1. Ta2SiGe (Pmmm): vdW-DF-cx average volume per atom 16.0 Å3/atom
2. molybdenum mononitride (P6_3/mmc), (0001)-plane biaxial strain: +1.6%: PBEsol average volume per atom 10.0 Å3/atom [experiment: unstrained MoN (P63mc): volume 10.01 Å³/atom (diffraction)]
3. Eu2Sc2Ni7Ge2 (Pbam): PBE+U average volume per atom 16.3 Å3/atom
4. ordered Ge0.8Si0.2 (Imma), (001)-plane biaxial strain: +1.5%: PBEsol average volume per atom 22.6 Å3/atom
5. dhcp palladium (P6_3/mmc): GFN1-xTB (tight binding) average volume per atom 15.8 Å3/atom [experiment: Pd (Fm-3m): volume 14.71 Å³/atom (diffraction)]
6. GeO2 (C2/c): MACE-MPA-0+D3(BJ) (machine-learned potential) average volume per atom 13.4 Å3/atom [experiment: GeO2 (P42/mnm): volume 9.20 Å³/atom (diffraction)]
7. EuMnCoAs2 (I-4m2), -1.2% strain applied along the [110] axis: SevenNet-0 (machine-learned potential) average volume per atom 17.8 Å3/atom
8. As3Sb (Pm), +0.8% strain applied along the [001] axis: PBEsol average volume per atom 23.5 Å3/atom
9. 2H-silicon carbide: PBEsol average volume per atom 10.3 Å3/atom [experiment: volume 10.34 Å³/atom (diffraction)]
10. ordered GaP0.5As0.5 (Cm), +3% strain applied along the [100] axis: CHGNet 0.3.0+D3(BJ) (machine-learned potential) average volume per atom 21.3 Å3/atom
11. HfZr2N3 (P-6m2): PET-OMat-S (machine-learned potential) average volume per atom 12.0 Å3/atom
12. ordered Sn0.2Si0.8C (P3m1), +1% strain applied along the [0001] axis: PBE average volume per atom 11.7 Å3/atom